Formula & Space group & System & Method & Remark & Result & experiment \\
\hline
monoclinic O$_{8}$PbRu$_{3}$ & C2/m, #12 & -1% axial strain in the [001] direction & GFN1-xTB (tight binding) & - & V/N 11.8 Å3/atom & - \\
YScF6 & P-3m1 & - & PBE & doubtful & directional harmonic mean hole mass ⟨1/m$_{h}$*⟩⁻¹ 3.024 m_0 & - \\
2H-carborundum & P6$_{3}$mc, #186 & - & HSE06 & - & calculated energy gap 3.29 eV & band gap 3.3 eV (2H) \\
cubic Ca$_{3}$SSr & Pm$\bar{3}$m, #221 & - & AM05 & - & calculated energy gap 0.00 eV & - \\
hexagonal germanium(IV) oxide (GeO$_{2}$) & P6$_{3}$/mmc, #194 & - & AM05 & - & calculated minimum direct energy gap 2.955 eV & GeO2 (rutile, P42/mnm): band gap 4.68 eV \\
orthorhombic AlAuF$_{4}$ & Cmmm, #65 & - & r2SCAN & - & calculated energy gap 0.92 eV & - \\
rhombohedral PbSe$_{2}$Zn & R3m, #160 & - & rev-vdW-DF2 & - & directional harmonic mean hole mass ⟨1/m$_{h}$*⟩⁻¹ 0.788 m_0 & - \\
β-quartz silicon(IV) oxide & - & sheared by +4.5% between the [11$\bar{2}$0] and [1$\bar{1}$00] axes & Tersoff (force field) & - & energy relative to the unstrained structure 3.281 meV atom⁻¹; τ 1.635 GPa & - \\
orthorhombic NbO$_{4}$Ru & Cmmm, #65 & - & PBE & - & net magnetic moment μ 0.17 Bohr magnetons per atom & - \\
orthorhombic C$_{3}$Pb$_{5}$ & Pmm2, #25 & - & PBEsol & - & V/N 22.5 Å3/atom & - \\
orthorhombic MnRb$_{2}$Te$_{2}$ & Ibam, #72 & - & PBEsol & - & lattice parameter along the a axis 7.545 Å; b lattice parameter 14.53 Å; c-axis length 6.988 Å; theoretical density 4.171 g/cm³; ⟨d$_{NN}$⟩ 3.094 Å; shortest bond length from Mn to its first coordination sphere 2.719 Å & a = 7.667, b = 14.571, c = 6.996 Å (diffraction, on the paper's own axes) \\
orthorhombic ordered W$_{0.75}$Mo$_{0.25}$Se$_{2}$ & Pmm2, #25 & external pressure of 3 GPa & GFN1-xTB (tight binding) & - & calculated energy gap 0.90 eV & - \\
YEuN₂ & P6̄m2 & at 5 GPa & HSE06+D3(BJ) & - & net magnetic moment μ 1.50 Bohr magnetons per atom & - \\
tetragonal ordered Hf$_{0.5}$Ti$_{0.5}$N & P4/mmm, #123 & +1% (001) biaxial strain & PET-OMAD-S (machine-learned potential) & - & lowest ω$_{opt}$(Γ) (< 0 if imaginary) 203.6 cm^-1 & - \\
monoclinic CoNi$_{2}$PtSi$_{8}$ & Cm, #8 & - & SevenNet-0 (machine-learned potential) & - & VRH shear modulus G 14.51 GPa; Young's modulus (Voigt–Reuss–Hill average) 42.19 GPa & - \\
orthorhombic CoFeNiPt & Pmmm, #47 & +0.8% axial strain in the [001] direction & EAM (force field) & - & V/N 11.7 Å3/atom & - \\
monoclinic As$_{4}$Bi$_{2}$SeTe$_{8}$ & Cm, #8 & - & LDA & doubtful & electron band mass 0.07 m_0 & - \\
wurtzite zinc monosulfide & - & +2.4% [11$\bar{2}$0] uniaxial strain, lateral dimensions fixed & PET-OMAD-S (machine-learned potential) & - & energy relative to the unstrained structure 4.020 meV atom⁻¹; uniaxial stress σ (positive in tension) 2.756 GPa & - \\
monoclinic GeSiTiV & Pm, #6 & -1.6% (010) biaxial strain & PBEsol & - & lattice parameter along the a axis 2.755 Å; b lattice parameter 3.737 Å; c-axis length 5.556 Å; theoretical density 5.941 g/cm³; ⟨d$_{NN}$⟩ 2.515 Å; shortest bond length from Ge to its first coordination sphere 2.547 Å & - \\
tetragonal AuCuSi$_{4}$Ti$_{2}$ & P$\bar{4}$m2, #115 & external pressure of 15 GPa & MACE-MPA-0 (machine-learned potential) & - & V/N 13.3 Å3/atom & - \\
cubic AlNiRhRu & F$\bar{4}$3m, #216 & - & r2SCAN & - & mean density of states in a window of roughly ±0.2 eV centred on E$_{F}$ 0.509 states/eV per atom; mean Fermi speed 4.001 10⁵ m/s; spin polarisation near the Fermi level 38.49 %; maximum spin magnetic moment on a single atom 1.089 Bohr magnetons & - \\
boron nitride (BN) & - & two-dimensional structure & PBEsol & without LO-TO splitting & highest phonon wavenumber at q = 0 (without LO–TO splitting) 1367 cm^-1 & - \\
CdPbO2 & - & sheet & HSE03 & - & calculated energy gap 2.27 eV & - \\
GeSi2O6 & C2 & -1% biaxial strain in the (001) plane & PET-MAD-S 1.6 (machine-learned potential) & - & energy relative to the unstrained structure 0.695 meV atom⁻¹; average in-plane normal stress (+ tensile, − compressive) -0.863 GPa & - \\